r2SCAN+U shifted to the HSE06 gap predicts that Li4CoCr3O8 (space group P2/m) has a zero-frequency electronic refractive index of 2.07, an electronic dielectric constant of 4.28, a refractive index at a wavelength of 589 nm of 2.12, a long-wavelength Δn of 0.163, a birefringence value (Δn) at λ = 589 nm of 0.184 and an Abbe's number of 27.

r2SCAN shifted to the HSE06 gap gives orthorhombic CaAl4O7 (space group Pmn21, #31) a zero-frequency electronic refractive index of 1.59, an electronic dielectric constant of 2.53, a refractive index at a wavelength of 589 nm of 1.61, a long-wavelength Δn of 0.013, a birefringence value (Δn) at λ = 589 nm of 0.014 and an Abbe's number of 57. Measurements on CaAl4O7 (C2/c) find a refractive index of 1.64 (single crystal, approximate, 0.4% Nd). Measurements on CaAl4O7 (monoclinic, C2/c) find a size of the birefringence of 0.035 (single crystal, at 589 nm).

r2SCAN+rVV10 shifted to the HSE06 gap gives trigonal KSrYCl6 (space group P-31c, #163) a zero-frequency electronic refractive index of 1.63, an electronic dielectric constant of 2.65, a refractive index at a wavelength of 589 nm of 1.65, a long-wavelength Δn of 0.020, a birefringence value (Δn) at λ = 589 nm of 0.021 and an Abbe's number of 44.

r2SCAN shifted to the HSE06 gap gives monoclinic Cu3O2F2 (space group P21/c, #14) a zero-frequency electronic refractive index of 2.00, an electronic dielectric constant of 4.00, a refractive index at a wavelength of 589 nm of 2.09, a long-wavelength Δn of 0.112, a birefringence value (Δn) at λ = 589 nm of 0.145 and an Abbe's number of 14.

r2SCAN shifted to the HSE06 gap gives tetragonal RbAg2AsO4 (space group I-42m, #121) a zero-frequency electronic refractive index of 1.87, an electronic dielectric constant of 3.51, a refractive index at a wavelength of 589 nm of 1.92, a long-wavelength Δn of 0.034, a birefringence value (Δn) at λ = 589 nm of 0.039 and a direct absorption edge (α = 1 μm⁻¹) of 2.95 eV.

r2SCAN+U+rVV10 shifted to the HSE06 gap predicts that InCrBr6 (space group C2) has a zero-frequency electronic refractive index of 2.07, an electronic dielectric constant of 4.29, a refractive index at a wavelength of 589 nm of 2.17, a long-wavelength Δn of 0.055, a birefringence value (Δn) at λ = 589 nm of 0.068 and an Abbe's number of 14.

r2SCAN shifted to the HSE06 gap gives orthorhombic KAsO2 (space group Pbcm, #57) a zero-frequency electronic refractive index of 1.76, an electronic dielectric constant of 3.09, a refractive index at a wavelength of 589 nm of 1.79, a long-wavelength Δn of 0.119, a birefringence value (Δn) at λ = 589 nm of 0.134 and an Abbe's number of 31.

r2SCAN shifted to the HSE06 gap gives wurtzite CdO a zero-frequency electronic refractive index of 2.32, an electronic dielectric constant of 5.37, a refractive index at a wavelength of 589 nm of 2.15, a long-wavelength Δn of 0.087, a birefringence value (Δn) at λ = 589 nm of 0.123 and a direct absorption edge (α = 1 μm⁻¹) of 1.11 eV. When CdO (Fm-3m) is measured, the electronic permittivity is 5.4. When CdO (NaCl type, Fm-3m) is measured, the refractive index is 2.49 (average over various wavelengths).

r2SCAN+rVV10 shifted to the HSE06 gap predicts that orthorhombic CdHF (space group Fmmm, #69) has a zero-frequency electronic refractive index of 2.19, an electronic dielectric constant of 4.81, a refractive index at a wavelength of 589 nm of 2.06, a long-wavelength Δn of 0.599, a birefringence value (Δn) at λ = 589 nm of 0.368 and a direct absorption edge (α = 1 μm⁻¹) of 0.96 eV.

r2SCAN+rVV10 shifted to the HSE06 gap predicts that C10H10CoN12O2 (space group P21/c) has a zero-frequency electronic refractive index of 1.78, an electronic dielectric constant of 3.16, a refractive index at a wavelength of 589 nm of 1.82, a long-wavelength Δn of 0.441, a birefringence value (Δn) at λ = 589 nm of 0.480 and an Abbe's number of 26.

r2SCAN+rVV10 shifted to the HSE06 gap gives monoclinic Ru2Re(NH3)10Cl10 (space group C2/m, #12) a zero-frequency electronic refractive index of 1.78, an electronic dielectric constant of 3.16, a refractive index at a wavelength of 589 nm of 1.82, a long-wavelength Δn of 0.067, a birefringence value (Δn) at λ = 589 nm of 0.076 and a direct absorption edge (α = 1 μm⁻¹) of 2.45 eV.

r2SCAN+rVV10 shifted to the HSE06 gap gives monoclinic Th(SO4)(TeO3) (space group P21/c, #14) a zero-frequency electronic refractive index of 1.89, an electronic dielectric constant of 3.58, a refractive index at a wavelength of 589 nm of 1.92, a long-wavelength Δn of 0.094, a birefringence value (Δn) at λ = 589 nm of 0.102 and an Abbe's number of 43.

r2SCAN shifted to the HSE06 gap gives cubic RbAg3Zn4F12 (space group Im-3, #204) a zero-frequency electronic refractive index of 1.61, an electronic dielectric constant of 2.58, a refractive index at a wavelength of 589 nm of 1.62, an Abbe's number of 61, a direct absorption edge (α = 1 μm⁻¹) of 4.88 eV and a theoretical offset of the absorption onset above the band gap of 1.03 eV.

r2SCAN shifted to the HSE06 gap predicts that rhombohedral Li3PtRh3O8 (space group R-3m, #166) has a zero-frequency electronic refractive index of 2.39, an electronic dielectric constant of 5.71, a refractive index at a wavelength of 589 nm of 2.50, a long-wavelength Δn of 0.341, a birefringence value (Δn) at λ = 589 nm of 0.391 and an Abbe's number of 16.

r2SCAN+rVV10 shifted to the HSE06 gap gives monoclinic C8H18N2NiP2S2 (space group P21/c, #14) a zero-frequency electronic refractive index of 1.79, an electronic dielectric constant of 3.20, a refractive index at a wavelength of 589 nm of 1.83, a long-wavelength Δn of 0.216, a birefringence value (Δn) at λ = 589 nm of 0.235 and an Abbe's number of 27.

r2SCAN shifted to the HSE06 gap gives monoclinic Ag2ZnSiO4 (space group Pc, #7) a zero-frequency electronic refractive index of 1.92, an electronic dielectric constant of 3.68, a refractive index at a wavelength of 589 nm of 1.99, a long-wavelength Δn of 0.005, a birefringence value (Δn) at λ = 589 nm of 0.011 and a direct absorption edge (α = 1 μm⁻¹) of 2.61 eV.

r2SCAN+rVV10 shifted to the HSE06 gap gives monoclinic K2Ce2NpS6 (space group C2/m, #12) a zero-frequency electronic refractive index of 2.11, an electronic dielectric constant of 4.47, a refractive index at a wavelength of 589 nm of 2.39, a long-wavelength Δn of 0.283, a birefringence value (Δn) at λ = 589 nm of 0.605 and a direct absorption edge (α = 1 μm⁻¹) of 2.36 eV.

r2SCAN+rVV10 shifted to the HSE06 gap gives Cs2Cd2SnTe4 (space group C2/m) a zero-frequency electronic refractive index of 2.75, an electronic dielectric constant of 7.56, a refractive index at a wavelength of 589 nm of 3.22, a long-wavelength Δn of 0.159, a birefringence value (Δn) at λ = 589 nm of 0.368 and a direct absorption edge (α = 1 μm⁻¹) of 1.95 eV.

r2SCAN+U shifted to the HSE06 gap gives monoclinic K3La2CeO6 (space group C2/m, #12) a zero-frequency electronic refractive index of 1.82, an electronic dielectric constant of 3.33, a refractive index at a wavelength of 589 nm of 1.86, a long-wavelength Δn of 0.091, a birefringence value (Δn) at λ = 589 nm of 0.099 and a direct absorption edge (α = 1 μm⁻¹) of 3.10 eV.

r2SCAN+U shifted to the HSE06 gap predicts that triclinic CrW3(PO4)6 (space group P1, #1) has a zero-frequency electronic refractive index of 1.89, an electronic dielectric constant of 3.58, a refractive index at a wavelength of 589 nm of 1.85, a long-wavelength Δn of 0.049, a birefringence value (Δn) at λ = 589 nm of 0.079 and a direct absorption edge (α = 1 μm⁻¹) of 1.65 eV.

r2SCAN+rVV10 shifted to the HSE06 gap predicts that monoclinic CaYAgTe3 (space group P21/m, #11) has a zero-frequency electronic refractive index of 2.88, an electronic dielectric constant of 8.32, a refractive index at a wavelength of 589 nm of 3.35, a long-wavelength Δn of 0.060, a birefringence value (Δn) at λ = 589 nm of 0.190 and a direct absorption edge (α = 1 μm⁻¹) of 1.88 eV.

r2SCAN+rVV10 shifted to the HSE06 gap predicts that MgScInSe3 (space group Cmcm) has a zero-frequency electronic refractive index of 2.86, an electronic dielectric constant of 8.17, a refractive index at a wavelength of 589 nm of 3.29, a long-wavelength Δn of 0.063, a birefringence value (Δn) at λ = 589 nm of 0.150 and a direct absorption edge (α = 1 μm⁻¹) of 2.45 eV.

r2SCAN+rVV10 shifted to the HSE06 gap gives triclinic C13H15Cl2NO2 (space group P-1, #2) a zero-frequency electronic refractive index of 1.90, an electronic dielectric constant of 3.61, a refractive index at a wavelength of 589 nm of 2.08, a long-wavelength Δn of 0.732, a birefringence value (Δn) at λ = 589 nm of 1.077 and a direct absorption edge (α = 1 μm⁻¹) of 2.68 eV.

r2SCAN shifted to the HSE06 gap predicts that monoclinic Ho3NSe3 (space group C2/c, #15) has a zero-frequency electronic refractive index of 2.55, an electronic dielectric constant of 6.51, a refractive index at a wavelength of 589 nm of 2.74, a long-wavelength Δn of 0.062, a birefringence value (Δn) at λ = 589 nm of 0.079 and a direct absorption edge (α = 1 μm⁻¹) of 2.98 eV.

r2SCAN+U shifted to the HSE06 gap gives Mn3TiP6Te2O24 (space group R3) a zero-frequency electronic refractive index of 1.83, an electronic dielectric constant of 3.35, a refractive index at a wavelength of 589 nm of 1.89, a long-wavelength Δn of 0.069, a birefringence value (Δn) at λ = 589 nm of 0.088 and an Abbe's number of 14.

r2SCAN+rVV10 shifted to the HSE06 gap gives SrBr2·6H2O (space group P321) a zero-frequency electronic refractive index of 1.59, an electronic dielectric constant of 2.54, a refractive index at a wavelength of 589 nm of 1.61, a long-wavelength Δn of 0.053, a birefringence value (Δn) at λ = 589 nm of 0.054 and an Abbe's number of 47. When SrBr2·6H2O (P321) is measured, the refractive index is 1.535 (at 589 nm, least principal value).

r2SCAN shifted to the HSE06 gap gives monoclinic Bi(TeO3)F (space group P21/m, #11) a zero-frequency electronic refractive index of 1.92, an electronic dielectric constant of 3.69, a refractive index at a wavelength of 589 nm of 1.97, a long-wavelength Δn of 0.169, a birefringence value (Δn) at λ = 589 nm of 0.190 and an Abbe's number of 26.

r2SCAN+rVV10 shifted to the HSE06 gap gives hexagonal K3As (space group P63/mmc, #194) a zero-frequency electronic refractive index of 2.55, an electronic dielectric constant of 6.50, a refractive index at a wavelength of 589 nm of 3.24, a long-wavelength Δn of 0.189, a birefringence value (Δn) at λ = 589 nm of 0.089 and a direct absorption edge (α = 1 μm⁻¹) of 0.87 eV.

r2SCAN+U shifted to the HSE06 gap predicts that monoclinic Sr2FeAl3O8 (space group P21, #4) has a zero-frequency electronic refractive index of 1.69, an electronic dielectric constant of 2.85, a refractive index at a wavelength of 589 nm of 1.71, a long-wavelength Δn of 0.016, a birefringence value (Δn) at λ = 589 nm of 0.017 and an Abbe's number of 42.

r2SCAN+rVV10 shifted to the HSE06 gap gives C7H12Li2O11S (space group P-1) a zero-frequency electronic refractive index of 1.69, an electronic dielectric constant of 2.86, a refractive index at a wavelength of 589 nm of 1.73, a long-wavelength Δn of 0.272, a birefringence value (Δn) at λ = 589 nm of 0.325 and an Abbe's number of 20.

r2SCAN shifted to the HSE06 gap gives Li2PHSe4 (space group Pmn21) a zero-frequency electronic refractive index of 2.17, an electronic dielectric constant of 4.70, a refractive index at a wavelength of 589 nm of 2.30, a long-wavelength Δn of 0.012, a birefringence value (Δn) at λ = 589 nm of 0.009 and a direct absorption edge (α = 1 μm⁻¹) of 2.85 eV.

r2SCAN+rVV10 shifted to the HSE06 gap predicts that tetragonal RaHAt (space group P4/nmm, #129) has a zero-frequency electronic refractive index of 2.12, an electronic dielectric constant of 4.51, a refractive index at a wavelength of 589 nm of 2.21, a long-wavelength Δn of 0.007, a birefringence value (Δn) at λ = 589 nm of 0.013 and an Abbe's number of 19.